First-principles data

Formula, Symmetry, Case, Theory, Remark, Result, expt.
ordered Ga0.5Al0.5Ge0.5Si0.5As, P3m1, -, r2SCAN+rVV10, -, density ρ 4.34 g/cc; decomposition energy (negative if stable) 27 meV atom⁻¹; atomisation energy per atom 3.95 eV per atom, -
SrBe3O4, P-62c, (0001) surface plane, r²SCAN, -, specific surface energy 0.96 J/m^2, -
Cs2BaW2O8, R-3m, (0001) surface, r²SCAN, -, specific surface energy 0.19 J/m^2, -
ZnSiSb2, I-42d, -, HSE, -, theoretical direct band gap 1.29 eV; theoretical SOC-corrected band gap 0.97 eV; density ρ 5.07 g/cc; decomposition energy (negative if stable) 49 meV atom⁻¹, -
CoFe2S3, Imm2, -, r²SCAN, -, V/N 18.5 A^3/atom, -
CuHgCdInS4, I-4, -, r2SCAN+rVV10, -, modulus of rigidity 20 GPa; elastic modulus (E) 54 GPa, -
Bi6PoTe2, P-3m1, -, r2SCAN+D4, -, magnetic moment per atom 0.00 Bohr magnetons per atom, -
NaNbO3, P-31c, -, "r2SCANh, of the electrons alone, at long wavelengths", -, n_max − n_min 0.377; index of refraction (n) 1.925, -
LiPdCrO4, Imma, -, r2SCAN+U, -, ΔH_f -1.47 eV per atom, -
PrNdW2N6, P21/m, -, r2SCANh, 4f moments left out, magnetic moment per atom 0.00 Bohr magnetons per atom, -
KAlTi7O16, Pm, (001) surface, r²SCAN, -, specific surface energy 0.16 J/m^2, -
Li2CuTaSe4, P-42m, (100) surface plane, r²SCAN, may be polar, specific surface energy 0.48 J/m^2, -
Cs2AlTe2I, I-4m2, (112) surface plane, r²SCAN, -, specific surface energy 0.18 J/m^2, -
nitryl fluoride (NO2F), Aea2, (211) surface plane, r2SCAN+rVV10, -, specific surface energy 0.05 J/m^2, -
Pb7Ti4Sn3O21, R3, -, DD-r2SCANH with spin-orbit coupling, -, offset of the lowest direct gap above the band gap computed with DD-r²SCANH 0.03 eV, -
LiPd2, R-3m, (0001) surface plane, r2SCAN+rVV10, -, specific surface energy 1.28 J/m^2, -
Mg3Cr2Si3O12, Ia-3d, temperature: 600, "Boltzmann equation in PET-OMat, on a structure that the potential relaxed and DFT didn't", -, MLIP-BTE average phonon linewidth normalized by frequency at 600 K 12.13 %, -
tungsten disulfide (WS2), P-62c, -, r2SCAN+rVV10, -, V/N 18.9 A^3/atom, WS2 (R3m): volume 17.74 Å³/atom (diffraction)
BiInSe3, R3m, -, AMSET (on HSE06's bands), -, electron drift mobility in the photodiode 63.6 cm²/Vs; photodiode hole mobility μ_h 45.3 cm²/Vs, -
CaZnSi, P6_3/mmc, -, "r2SCAN, from the Fermi surface", -, direction-averaged plasma frequency 1.54 eV, -
CeBi6O12, P-1, -, r²SCAN, -, theoretical bandgap 1.32 eV, -
Sr4Ge3N2, P2_1/m, -, r2SCAN+rVV10, -, majority-minus-minority spin polarisation of the current 0.00 %; root-mean-square Fermi speed ⟨v_F²⟩^(1/2) 4.51 10⁵ m/s; smallest unscreened plasma frequency for any polarisation direction 0.31 eV; product of bulk resistivity and electron mean free path 64.6 10⁻¹⁶ Ω m²; ρλ figure of merit along the optimum axis 22.6 10⁻¹⁶ Ω m²; largest principal value of ω_p 3.32 eV, -
lithium bismuthate (LiBiO3), R-3, -, r²SCAN, -, high-frequency dielectric constant ε_∞ 4.49; min ω_opt(Γ) 91 cm⁻¹; ω_max(Γ) with LO–TO splitting 599 cm⁻¹, -
monoclinic HfO2, P21/c, -, r²SCAN, -, density ρ 10.10 g/cc; decomposition energy (negative if stable) -389 meV atom⁻¹; atomisation energy per atom 7.82 eV per atom, "density 10.108 g/cm³ (monoclinic, baddeleyite type, 298 K, X-ray density), cohesive energy 7.81 eV per atom (monoclinic, atomization enthalpy at 298 K, thermochemical cycle)"
Hg2SbI, I-42d, -, r2SCAN+rVV10, -, ΔH_f -0.07 eV per atom, -
Ti3SnO, Cmcm, -, r²SCAN, -, ΔH_f -1.31 eV per atom, -
Li2InAl, R-3m, -, r²SCAN, -, modulus of rigidity 33 GPa; elastic modulus (E) 80 GPa, -
LaFe6Pd2InSb24, R-3, -, r²SCAN, -, ΔH_f -0.13 eV per atom, -
AlGe8Sb, R3m, -, r2SCAN+rVV10, -, V/N 23.9 A^3/atom, -
In3Se4, R-3m, (0001) surface, r²SCAN, -, specific surface energy 0.04 J/m^2, -
Ti7Ta4O24, Pmmm, -, r2SCANh, -, ΔH_f -3.20 eV per atom, -
Li3AgNb4O12, Im-3, -, HSE, -, V/N 10.8 A^3/atom, -